Calculated properties

- Hf3S4Te2 [C2/m, #12], (100) in-plane biaxial strain of +2%, no out-of-plane cell relaxation: HISS (remark: doubtful) theoretical band gap 0.3 eV
- VP4 [C2/c, #15], (100) in-plane biaxial strain of -2.4%, no out-of-plane cell relaxation: hybrid DFT (HSE06) theoretical band gap 0.0 eV
- Zn3Ni2Pd [P4/mmm, #123]: DFT (PBEsol) theoretical band gap 0.0 eV
- CsH2I [Pmmn, #59]: HSE06+D3 theoretical band gap 5.5 eV
- WZrS2Se2 [P3m1], -0.8% biaxial strain in the (0001) plane: hybrid DFT (HSE06) theoretical band gap 0.0 eV
- ZnZrSc4 [P4/mmm, #123]: BEEF-vdW theoretical band gap 0.0 eV
- Zr2Nb2CN [P2/m]: PBEsol+DMFT theoretical band gap 0.0 eV
- RbCd4P2As [P4/mmm], on the lattice of RbMg4P2As: DFT (PBEsol) theoretical band gap 0.2 eV
- ordered In0.75Ga0.25Sb0.25As0.75 [Amm2, #38]: HSE12 theoretical band gap 0.7 eV
- AgInLa4S8 [F-43m, #216]: revTPSS theoretical band gap 0.7 eV
- ZrTaN [P4/nmm]: HSEsol theoretical band gap 0.0 eV
- ZnCaCl4 [I4_1/a, #88]: hybrid DFT (HSE06) theoretical band gap 5.9 eV
- BiAgNa2 [Cmcm, #63]: GW (G₀W₀@r²SCAN) theoretical band gap 0.7 eV
- Co2Pt [Cmcm, #63]: DFT (PBEsol) theoretical band gap 0.0 eV
- MoTa2Nb [Fm-3m, #225], same cell size and shape as NbW2Mo: r²SCAN-L theoretical band gap 0.0 eV
- SrTe [P6_3/mmc, #194]: evGW0@r²SCAN theoretical band gap 3.3 eV [measured: SrTe (Fm-3m): smallest direct gap = 3.6 eV (optical spectroscopy)]